Computed values

| Crystal | Space group | System | Theory | Atomic volume [A^3/atom] | experiment |
|---|---|---|---|---|---|
| La3AlO | Pm-3m, #221 | - | optB88-vdW | 26.1 | - |
| Hf2PtS5Se | P3m1, #156 | +1% strain applied along the [1-100] axis | rVV10 | 22.1 | - |
| Sc6NiRu2Ir3 | C2/m, #12 | - | HISS | 16.2 | - |
| kotulskite (PdTe) | P63/mmc | -1.5% uniaxial strain along [0001] | r2SCAN | 21.6 | unstrained PdTe (P63/mmc): volume = 21.17 Å³/atom (diffraction) |